DFT results

Task: estimate the DFT (PBEsol) result for La3YO6 [Cm] (+2% biaxial strain in the (001) plane).
Answer: distance from Y to its farthest first-shell neighbor 2.831 Å and relative change in the (001) interplanar spacing -1.037 %

Task: estimate the GFN1-xTB (tight binding) result for ordered Ge0.25Si0.75 [#12] (pressure: 4 GPa) (remark: without LO-TO splitting).
Answer: highest-frequency Γ mode without LO–TO splitting 479 cm^-1
As measured, Ge0.25Si0.75 (diamond-type random alloy, Fd-3m) has a highest zone-centre phonon of 502 cm⁻¹ (film, 300 K, Raman scattering).

Q: What does SevenNet-l3i5+D3(BJ) (machine-learned potential) give for the tin zinc oxide SnZnO2 [#11]?
A: The volume is 14.7 A^3/atom.

Task: estimate the PET-OMAD-S (machine-learned potential) result for ordered Sb0.5PAs0.5Ga [#44].
Answer: heat of formation -0.08 eV/atom

Task: estimate the SCAN result for zinc blende ZnS.
Answer: hole conductivity effective mass (directional harmonic mean) 0.391 m0
Experimentally, it has a hole mass of 0.59 m_e (zincblende, 300 K).

Q: What does SCAN give for BaCaZr2O6 [I-42m] (on the lattice of BaSrZr2O6)?
A: The computed Eg^dir is 4.167 eV.

Q: What does PET-OMat-S (machine-learned potential) give for ordered Sn0.125Si0.375Ge0.5 [#8] ((100)-plane biaxial strain: -0.75%)?
A: The volume is 23.5 A^3/atom.

Q: What does DFT (PBEsol) give for Mg4GeSiO8 [F-43m]?
A: The computed Eg is 3.87 eV.